Computed values

Formula; Space group; Case; Theory; Remark; Result; measured
V2CGe; C2/m; -; HSE06; -; "D(E) averaged from about 0.2 eV below to about 0.2 eV above EF 0.604 states/eV per atom; average vF 4.149 10⁵ m/s"; -
TiTa2Ru; F-43m; at 9 GPa; AM05; without LO-TO splitting; highest phonon wavenumber at q = 0 (without LO–TO splitting) 277 cm^-1; -
Pb4CGe3; P-4m2; -; r2SCAN; "metallic, and in good metals electrons carry most of the heat; the lattice part leaves out scattering by electrons, so may be too high"; "lowest optical phonon frequency at Γ (imaginary shown as negative) 27.67 cm^-1; directionally averaged lattice thermal conductivity κL at 300 K 6.113 W/mK; phonon thermal conductivity κph in the plane normal to c at 300 K 6.664 W/mK; phonon thermal conductivity along the c-axis at 300 K 5.012 W/mK; lattice thermal conductivity (κxx + κyy + κzz)/3 at 300 K with one isotope per element 6.214 W/mK"; -
Mg2NiN2; C2/m; -; M06-SX; doubtful; calculated energy band gap 0.81 eV; -
silicon dioxide (SiO₂); I4̄2d; +3% uniaxial strain along [110], other dimensions held; PBEsol; without LO-TO splitting; highest phonon wavenumber at q = 0 (without LO–TO splitting) 1113 cm^-1; unstrained SiO2 (rutile (stishovite), P42/mnm): highest zone-centre phonon = 967 cm⁻¹ (Raman scattering)
Nb2Si3C5; R3m; -; OFR2; -; D(E) averaged from about 0.2 eV below to about 0.2 eV above EF 0.414 states/eV per atom; -
ordered Si₀.₅Ge₀.₁Sn₀.₄; I4̄m2; at 2 GPa; r2SCAN; -; calculated direct band gap 0.455 eV; -
scandium dioxide (ScO₂); P1̄; -; r2SCAN; -; lowest optical phonon frequency at Γ (imaginary shown as negative) 97.55 cm^-1; -
zinc-blende CdTe; F-43m; +1.5% uniaxial strain along [110]; PBEsol; doubtful; low-frequency dielectric constant 12.1; unstrained CdTe (zincblende, F-43m): static permittivity = 10.2 (300 K)
Tl₄CuAg₃S₄; I4̄2m; -; HSE06; -; calculated energy band gap 1.07 eV; -
Ca₂AuO₂Cl; R3̄m; -; r2SCAN; -; "lowest optical phonon frequency at Γ (imaginary shown as negative) 69.59 cm^-1; directionally averaged lattice thermal conductivity κL at 300 K 4.731 W/mK; phonon thermal conductivity κph in the plane normal to c at 300 K 5.328 W/mK; phonon thermal conductivity along the c-axis at 300 K 3.538 W/mK; lattice thermal conductivity (κxx + κyy + κzz)/3 at 300 K with one isotope per element 4.785 W/mK"; -
ZnO; I4cm; -1.5% biaxial strain in the (110) plane; r2SCAN; -; volume per atom 13.1 Å³/atom; unstrained ZnO (P63mc): volume = 11.90 Å³/atom (293 K, diffraction)
AgAuAl₂O₄; P6̄m2; at 5 GPa; HSE06; -; calculated direct band gap 2.618 eV; -
TiNbVW; F4̄3m; -; vdW-DF3-opt2; -; calculated energy band gap 0.00 eV; -
CsBaF₃; R3c; -; PET-MAD-S 1.6 (machine-learned potential); -; volume per atom 24.9 Å³/atom; -
ordered PbSi₀.₅Ge₁.₅; Imm2; on the lattice of Sn2SiGe3; HSE06; -; calculated energy band gap 0.00 eV; -
Mg₃Sb₂O₈; R3̄m; -; LDA; -; "mean high-frequency relative permittivity 3.793; orientationally averaged refractive index in the long-wavelength limit 1.948; birefringence Δn (ne − no) 0.098"; -
NbSi₃CGe₃; R3m; -; optB86b-vdW; -; D(E) averaged from about 0.2 eV below to about 0.2 eV above EF 0.409 states/eV per atom; -
zirconium germanate (ZrGeO₄); Cmmm; -0.75% biaxial strain in the (010) plane; LDA; -; "ΔE vs. the undeformed cell 2.612 meV/atom; mean in-plane stress (negative in compression) -5.193 GPa"; -
Zr6PtSb2; P-62m; -; r2SCAN; -; volume per atom 22.0 Å³/atom; -
Y₄AsP₂Te; Cmmm; on the lattice of Sc4AsP2Te; PBEsol; -; D(E) averaged from about 0.2 eV below to about 0.2 eV above EF 0.186 states/eV per atom; -
BaCaCu; P4/nmm; -; r2SCAN; -; electrical resistivity at 300 K 45.0 uOhm cm; -
Ta₅Mo₂; I4/mmm; -; r2SCAN; without LO-TO splitting; highest phonon wavenumber at q = 0 (without LO–TO splitting) 233 cm^-1; -
MgCd₂SbClI₂; Pm; -; r2SCAN+SOC; -; volume per atom 38.0 Å³/atom; -
Zr₂CoIr₃In₂; C222; -; r2SCAN; -; largest Ir–ligand distance in the first coordination shell 3.053 Å; -
LiBiOSe; P4/nmm; -; SCAN; doubtful: it includes the strain energy of another functional's geometry; formation energy -1.11 eV/atom; -
ordered ZnS₀.₅Se₀.₅; P3m1; +0.5% biaxial strain in the (0001) plane; r2SCAN; -; "directionally averaged lattice thermal conductivity κL at 300 K 16.00 W/mK; phonon thermal conductivity κph in the plane normal to c at 300 K 16.14 W/mK; phonon thermal conductivity along the c-axis at 300 K 15.73 W/mK; lattice thermal conductivity (κxx + κyy + κzz)/3 at 300 K with one isotope per element 16.86 W/mK"; -
strontium orthogermanate (Sr₂GeO₄); Fddd; -; PBEsol; -; "mean high-frequency relative permittivity 3.303; orientationally averaged refractive index in the long-wavelength limit 1.817"; -
BTO (BaTiO₃); Amm2; +2.25% shear strain between [001] and [010]; HSE06; -; calculated energy band gap 3.64 eV; BaTiO3 (P4mm): band gap = 3.2 eV (undoped)
Cs₂CaCd₂Te₄; C2/m; -; PBEsol; -; "lowest optical phonon frequency at Γ (imaginary shown as negative) 39.33 cm^-1; mean high-frequency relative permittivity 6.212; orientationally averaged refractive index in the long-wavelength limit 2.492"; -
Ta₂VMnCo₂; C2/m; -; r2SCAN; doubtful; formation energy -0.18 eV/atom; -
strontium orthosilicate (Sr₂SiO₄); Fddd; -; r2SCAN+D3(BJ)-ATM; -; low-frequency dielectric constant 8.1; -